Ba2Cu3S5 (No. 65) (+2% isotropic strain within the (001) plane) was studied in HISS (remark: doubtful: it relaxed to a cell whose proportions differ from the given one's by over 8%), where its volume equals 25.6 Å^3/atom.

PtRhCu2 (No. 65) was studied in OFR2, where its volume equals 13.0 Å^3/atom.

Within PBEsol, Fe3Ga (No. 71) (+1% axial strain in the [010] direction) is found to have a volume of 11.6 Å^3/atom. Experimentally, unstrained Fe3Ga (Pm-3m) has a volume of 12.45 Å³/atom (diffraction).

CsAlMo2O8 (No. 164) was studied in HSE06, where its volume equals 18.7 Å^3/atom. Measurements on it find a volume of 17.87 Å³/atom (diffraction).